Calculated properties

1. wurtzite HgSe (P63mc, No. 186): PET-OMAD-S (machine-learned potential) volume 28.8 Å³ per atom; vs lab value: HgSe (F-43m): volume = 27.98 Å³/atom (diffraction)
2. trigonal intermetallic Pt2Cd (P-3m1, No. 164): HSE12 density of states within about 0.2 eV of the Fermi level 0.372 states/eV per atom, mean Fermi velocity 8.358 10⁵ m/s
3. cubic zirconium gallium silicide Zr6GaSi (Pm-3, No. 200): PET-OMat-S (machine-learned potential) volume 20.5 Å³ per atom
4. monoclinic InGaSe2I2 (Cm, No. 8), +1.5% biaxial strain parallel to (010), zero out-of-plane strain: rVV10 calculated smallest direct gap 0.712 eV
5. monoclinic Si2SnGe (Cc, No. 9), uniaxial strain ε = -1% along [001]: MS-PBEl energy relative to the unstrained cell 1.115 meV/atom, uniaxial stress, positive in tension -1.377 GPa
6. SrRuNiSi2 (I-4m2): DFT (PBEsol) formation energy -0.65 eV per atom
7. tetragonal intermetallic GdIr2Ga2 (I4/mmm, No. 139), uniaxial strain ε = -2% along [001]: PBEsol+SOC magnetic moment 1.41 μB per atom
8. InSiCN (P3m1): DFT (PBEsol) electron effective mass 0.22 electron masses
9. monoclinic scandium indium sulfide ScInS3 (P21/m, No. 11), uniaxial strain ε = +0.75% along [010]: PET-OMat-S+D3(BJ) (machine-learned potential) (remark: without LO-TO splitting) highest zone-center phonon 362 cm⁻¹
10. Ba3SrH4N4 (Imm2): DFT (PBEsol) calculated band gap 1.00 eV
11. tetragonal intermetallic Ba4ZnIn (P4/mmm, No. 123): DFT (PBEsol) shear modulus (Hill average) 10.38 GPa, Young's modulus (Hill average) 25.43 GPa, elastic constant C11 32.66 GPa, elastic constant C12 8.93 GPa, elastic constant C13 9.94 GPa, elastic constant C33 19.54 GPa
12. tetragonal barium nickel oxide Ba3NiO4 (I4/mmm, No. 139): r2SCAN meta-GGA formation energy -2.30 eV per atom